Simulation summary

| Compound | Symmetry | expt. | Functional | V/N [Å³ per atom] |
|---|---|---|---|---|
| rhombohedral Ag3LaF12 | R-3, no. 148 | - | r2SCAN | 14.3 |
| lonsdaleite (C) | - | volume = 5.66 Å³/atom (diffraction) | r2SCAN+D3 | 5.6 |
| orthorhombic Ba3GeTeS4 | Pnma, no. 62 | - | HSEsol | 29.8 |
| cubic ZrRaSe3 | Pm-3m, no. 221 | - | r2SCAN+rVV10 | 29.1 |
| SrSnP2Se6 | Pc | - | r2SCAN+rVV10 | 26.3 |
| monoclinic Fe2Cs3Cl9 | C2/m, no. 12 | Fe2Cs3Cl9 (P63/mmc): volume = 28.79 Å³/atom (diffraction) | r2SCAN+U+rVV10 | 27.6 |
| HgO | P63/mcm | HgO (Imm2): volume = 16.13 Å³/atom (diffraction) | r2SCAN+rVV10 | 19.6 |
| TaPt | P4/mmm | - | PBE | 16.4 |
| monoclinic Sc2LiCl6 | C2/c, no. 15 | - | r2SCAN | 24.0 |
| tetragonal Au2TbSi2 | I4/mmm, no. 139 | - | r2SCAN | 18.4 |
| tetragonal Al3Hf2Ge3 | P-4m2, no. 115 | - | r2SCAN | 17.0 |
| monoclinic AuAg2CsTe2 | C2/c, no. 15 | - | r2SCAN | 32.7 |
| ZnMoO4 | P3121 | ZnMoO4 (P-1): volume = 14.27 Å³/atom (diffraction) | r2SCAN+D4 | 17.3 |
| orthorhombic SnHfS3 | Pnma, no. 62 | volume = 23.42 Å³/atom (diffraction) | r2SCAN+rVV10 | 23.7 |
| orthorhombic AuHfSi | Pnma, no. 62 | - | r2SCAN | 17.0 |
| monoclinic RbCs2P7 | Cm, no. 8 | - | r2SCAN+rVV10 | 33.2 |
| cubic ReRb2I6 | Fm-3m, no. 225 | - | r2SCAN+rVV10 | 39.7 |
| tetragonal Co4YGe2 | P42/mnm, no. 136 | - | PBEsol | 13.4 |
| orthorhombic LuTaO6Te | Pna21, no. 33 | - | r2SCANh | 13.3 |
| cubic Sc2ZnS4 | Fd-3m, no. 227 | - | B3LYP | 21.5 |
| Li3Fe2V3O8 | C2/m | - | r2SCAN+U | 9.2 |
| hexagonal MnNbGe | P-62m, no. 189 | volume = 14.94 Å³/atom (diffraction) | r2SCAN | 15.4 |
| Sc2MgBe | Fm-3m | - | r2SCAN | 19.4 |
| TiVBr2Cl2 | P2/m | - | r2SCAN+U+rVV10 | 24.5 |
| Zr2TeBr6 | C2/m | - | r2SCAN+rVV10 | 32.2 |
| monoclinic Si4O9H2 | C2/c, no. 15 | - | r2SCAN+rVV10 | 11.8 |
| rhombohedral CaEu2P2O8 | R-3m, no. 166 | - | r2SCAN | 12.3 |
| tetragonal InEuBS4 | P-42c, no. 112 | - | r2SCAN+rVV10 | 20.9 |
| monoclinic V4MnO5 | Cm, no. 8 | - | r2SCAN+U | 10.9 |
| orthorhombic TcCsO4 | Pnma, no. 62 | - | r2SCAN | 20.3 |
| orthorhombic Fe2Cu2S3 | Cmcm, no. 63 | - | r2SCAN+rVV10 | 19.2 |
| GdIr6B3 | P-6 | - | r2SCAN | 13.4 |